Simulation summary

GGA-PBE run on t-PtBi2 finished: lattice constant a = 6.677 angstrom, lattice parameter c = 6.315 angstrom, volumetric mass density = 12.53 g cm⁻³, avg. NN distance rNN = 2.823 angstrom, shortest Pt–neighbor distance in the first coordination shell = 2.778 angstrom, longest Pt bond length in the first coordination shell = 3.014 angstrom; vs measured: a = 6.571, c = 6.171 Å (trigonal layered, noncentrosymmetric P31m, single crystal, single-crystal X-ray diffraction); PtBi2 (pyrite, Pa-3): density = 13.526 g/cm³ (298 K)
GGA-PBEsol run on K2AuAs (space group Cmcm), -1% biaxial strain in the (001) plane finished: strain-induced change in total energy = 0.918 meV per atom, avg. in-plane stress (+ = tension) = -0.507 GPa
r2SCAN meta-GGA run on In3AuSn (space group Cm) (remark: doubtful: it includes the strain energy of another functional's geometry) finished: ΔHf = -0.05 eV atom⁻¹
GGA-PBE run on trilayer nickelate La4Ni3O8, (100) in-plane biaxial strain of -1% (remark: doubtful) finished: DOS near EF (about ±0.4 eV) = 0.243 states/eV per atom, spin polarization P close to the Fermi level = -36.31 %, highest spin magnetic moment among all atomic sites = 0.604 μ_B
PBEsol+U run on cubic perovskite BaTiO3 (remark: doubtful) finished: hole effective mass (harmonic mean over directions) = 1.074 m_e
DFT-LDA run on Sn2Cd2SeTe3 (space group Pmm2) finished: DOS near EF (about ±0.2 eV) = 0.227 states/eV per atom
GGA-PBEsol run on RhAl3 (space group Pm-3m), uniaxial strain ∥ [111]: +1% finished: calculated energy band gap = 0.00 eV
PBE+D3 run on MgTe (space group Fm-3m) finished: volume per atom = 26.3 A^3/atom; vs measured: MgTe (P63mc): volume = 33.00 Å³/atom (diffraction)